Computed values

Cl2 H2 K1 Na3 O2 (Pm) by MACE-MPA-0 (machine-learned potential) -> polycrystalline shear wave velocity 2.127 km s⁻¹, Debye temperature from elastic constants 273.0 K
Ac1 Al1 Li2 S1 Se2 Te1 (P1) by MACE-MPA-0 (machine-learned potential) -> polycrystalline shear wave velocity 1.967 km s⁻¹, Debye temperature from elastic constants 223.9 K
NaCl-type CsBr by PBEsol -> polycrystalline shear wave velocity 1.225 km s⁻¹, Debye temperature from elastic constants 113.2 K; vs expt.: CsBr (CsCl type, Pm-3m): transverse speed of sound = 1.413 km/s (single crystal, 286 K, Hill average of single-crystal constants, ultrasonic pulse); CsBr (Pm-3m): Debye temperature = 149 K (from elastic constants, ultrasonic elastic constants at low temperature)
NbRu2 (Immm) by r²SCAN -> polycrystalline shear wave velocity 2.718 km s⁻¹, Debye temperature from elastic constants 368.9 K